zinc-blende InP (space group F-43m), (110) surface, 10.5 Å film
functional: LAK
remark: doubtful: it includes the strain energy of another functional's geometry
surface energy: 0.75 J/m²
observed: surface energy = 0.86 J/m² (single crystal, (110) face, indentation bend fracture)

S6 Sn2 Zr1 (space group P-3m1), Ta-for-Zr substitution, 1 in 4
functional: RPBE
remark: doubtful
net spin moment of the cell: 0.334 μB
largest spin moment on one atom: 0.120 μB

Co1 Ge2 Ni1 Si2 (space group R3m)
functional: PBEsol
energy of formation: -0.34 eV per atom

chalcopyrite CuInS2 (space group I-42d)
functional: MACE-MPA-0 (machine-learned potential)
volume: 21.9 Å³ per atom
observed: volume = 21.04 Å³/atom (diffraction)

Hf1 S4 Sn1 (space group C2/m), 2D form, 1 layer
functional: LDA
ionization potential: 6.71 eV

ζ-Fe2N-type ditungsten carbide, B-for-C substitution, 1 in 8
functional: PBEsol
lattice constant a: 4.710 Å
lattice constant b: 6.053 Å
lattice constant c: 5.205 Å
mean distance from the doped site to its 6 nearest neighbours: 2.134 Å
change in volume per atom: 0.565 %

PtSe2 (platinum diselenide), neutral Se-on-Pt antisite in a sheet, 36-atom cell
functional: HSE06
electron affinity: 4.32 eV

Nb3CN2 (space group P-6m2), neutral N-on-C antisite, 24-atom cell, from the pure elements
functional: PET-OMAD-S (machine-learned potential)
defect formation energy: -2.18 eV